Within r²SCAN+D3(BJ), trigonal NbWSSe3 in P3m1 (+0.8% (0001) biaxial strain) is found to have a volume of 21 Å³ per atom.
Measurements on PbPo (Fm-3m) find a volume of 35.77 Å³/atom (diffraction). cubic PbPo in F-43m was studied in PBEsol+SOC, where its volume equals 50 Å³ per atom.
Within LDA, rhombohedral Ga4PAs2Sb in R3m is found to have a volume of 23 Å³ per atom.
ZrNbSn in I4/mmm (+2% biaxial strain in the (110) plane) was studied in MACE-MPA-0 (machine-learned potential), where its volume equals 22 Å³ per atom.
In3GaP2As2 in Amm2 was studied in HSE06, where its volume equals 26 Å³ per atom.
Within r²SCAN+D3(BJ)-ATM+SOC, 3R-NbS2 in R3m is found to have a volume of 20 Å³ per atom.
triclinic Mg3Zn2S4Te in P1 was studied in SevenNet-l3i5 (machine-learned potential), where its volume equals 24 Å³ per atom.
Within LDA, ZnMg3 in P-6m2 is found to have a volume of 19 Å³ per atom.